First-principles data

[PBEsol] In6AsP2Sb3 (C2/m): mean atomic volume = 24 Å^3/atom
[r2SCAN-L] V₂Sn (I4/mmm), at 3 GPa: mean atomic volume = 16 Å^3/atom
[PBEsol] Ta₂GaGe (R3m): mean atomic volume = 17 Å^3/atom
[vdW-DF3-opt1] NiAgSn (I4/mmm): mean atomic volume = 17 Å^3/atom
[PBEsol+U] CaMg₂VO₄ (Cmmm) (remark: not the ground state): mean atomic volume = 11 Å^3/atom
[HSE06] Ba₂AuN (R3m): mean atomic volume = 28 Å^3/atom
[PBEsol] MgSc₂Ga (Fm3̄m): mean atomic volume = 20 Å^3/atom
[BEEF-vdW] ordered Hg₀.₄Zn₀.₆Se₀.₈Te₀.₂ (R3m): mean atomic volume = 28 Å^3/atom
[HSE06+D3(BJ)] 1T-tantalum diselenide, -0.8% axial strain in the [112̄0] direction: mean atomic volume = 20 Å^3/atom; vs measured: unstrained TaSe2 (P63/mmc): volume = 21.67 Å³/atom (diffraction)
[optB86b-vdW] ZrWN₂ (P6̄): mean atomic volume = 12 Å^3/atom
[r2SCAN] PdBr₄ (I4₁md): mean atomic volume = 27 Å^3/atom
[PBEsol] ordered Rb₀.₅Li₀.₅I (Immm): mean atomic volume = 38 Å^3/atom
[PBEsol] Pd₂Au (I4/mmm): mean atomic volume = 15 Å^3/atom
[PET-MAD-S 1.6+D3(BJ) (machine-learned potential)] ordered Al₀.₇₅Ga₀.₂₅P₀.₅As₀.₂₅Sb₀.₂₅ (Pmm2): mean atomic volume = 23 Å^3/atom
[r2SCAN+D3(BJ)] CaY₂O₄ (Cmcm): mean atomic volume = 14 Å^3/atom
[PET-OMat-S (machine-learned potential)] ZrTa₂Rh₉ (P3̄m1), +1% axial strain in the [112̄0] direction: mean atomic volume = 15 Å^3/atom